Computed values

Mo3WO8 (P2/m) / PBEsol / volume 10.9 Å³/atom
K₂SeBr₆ (Fm-3m, No. 225), at 1 gigapascals / LDA / volume 27.4 Å³/atom; vs experimental value: K2SeBr6 (Fm-3m) at ambient pressure: volume 30.91 Å³/atom (diffraction)